Computed values

compound; space group; system; theory; remark; highest zone-center phonon frequency [cm⁻¹]; measured
Th2NSbO; P3m1; -; PBEsol; without LO-TO splitting; 479; -
Sn2CN4; Aea2; -; r2SCAN; without LO-TO splitting; 2182; -
CaSrCl4; Cmmm; -; r2SCAN; without LO-TO splitting; 244; -
Tl4H3F; I4/mmm; -; PBEsol; without LO-TO splitting; 363; -
CuPt4; I4/m; -; PBEsol; without LO-TO splitting; 188; -
TiBaO3; Amm2; under +3% shear between [010] and [001]; r2SCAN; without LO-TO splitting; 554; unstrained TiBaO3 (Amm2): highest zone-centre phonon = 532 cm⁻¹ (Raman scattering)
SnGeSe4; C2/m; (100) plane strained biaxially by +0.75%; rVV10; without LO-TO splitting; 228; -
CaTi2Ir2; I4/mmm; -; HISS; without LO-TO splitting; 311; -
SnZn3Mg3O8; C2/m; -; SevenNet-l3i5 (machine-learned potential); without LO-TO splitting; 556; -
LaKTe2; R-3m; -; PBEsol; without LO-TO splitting; 146; -
gamma-InSe; R3m; +1.12% shear strain between [1-100] and [11-20]; r2SCAN+D3(BJ); without LO-TO splitting; 228; unstrained InSe (gamma (layered), R3m): highest zone-centre phonon = 227 cm⁻¹ (Raman)
AlNaAsH; P63mc; under 12 GPa pressure; PET-MAD-S 1.6 (machine-learned potential); without LO-TO splitting; 1844; -
CsRbSe; P42/mmc; -; r2SCAN; without LO-TO splitting; 107; -
Ti; P6/mmm; -0.75% uniaxial strain parallel to [0001]; PET-MAD-S 1.6 (machine-learned potential); without LO-TO splitting; 222; -
rutile GeO2; -; -; r2SCAN+D3(BJ); without LO-TO splitting; 864; highest zone-centre phonon = 873 cm⁻¹ (rutile-type, 300 K, micro-Raman spectroscopy)
Al2Li2SSe3; C2; -; PBEsol; without LO-TO splitting; 411; -
PdMg5; P4/mmm; -; EAM (force field); "doubtful: it relaxed to a cell whose proportions differ from the given one's by over 8%; without LO-TO splitting"; 263; -
Ti2N; Cmcm; -; MACE-MPA-0 (machine-learned potential); without LO-TO splitting; 514; -
AlGa2P2Sb; I-4m2; under 4.5 GPa pressure; PBEsol; without LO-TO splitting; 445; -
InNi2Zn; P4/mmm; -; PBEsol; without LO-TO splitting; 241; -
AuK4RbSb2; R-3m; -; HSE06; without LO-TO splitting; 167; -
Al2Ca3As4; C2/c; (010) plane strained biaxially by -1.2%; HSE06; without LO-TO splitting; 377; -
chalcopyrite CdGeAs2; I-42d; +1.2% shear strain between [001] and [110]; PBEsol; without LO-TO splitting; 260; unstrained CdGeAs2 (I-42d): highest zone-centre phonon = 273.7 cm⁻¹ (room-temperature micro-Raman)
PbHgS2; Pmc21; -; PBEsol; without LO-TO splitting; 295; -
ZnAgCaSi2; I-4m2; -; PBEsol; without LO-TO splitting; 456; -
Ga3InAsSb3; R3m; -4.5% equibiaxial strain in (0001), other strain components zero; r2SCAN; without LO-TO splitting; 269; -
Ag2BeI4; I-42m; -; r2SCAN; without LO-TO splitting; 417; -
half-Heusler NiLuSb; F-43m; under 8 GPa pressure; PBEsol; without LO-TO splitting; 222; -
AuAlS2; C2; -; PET-OMAD-S (machine-learned potential); without LO-TO splitting; 447; -
FrLuS2; P63/mmc; -; PET-MAD-S 1.6 (machine-learned potential); without LO-TO splitting; 278; -
Sr2SiF8; C2/m; +2% uniaxial strain along [001]; SevenNet-l3i5 (machine-learned potential); without LO-TO splitting; 784; -
Mo3Ir; Pm-3n; +2% uniaxial strain along [111]; HSE06; without LO-TO splitting; 215; -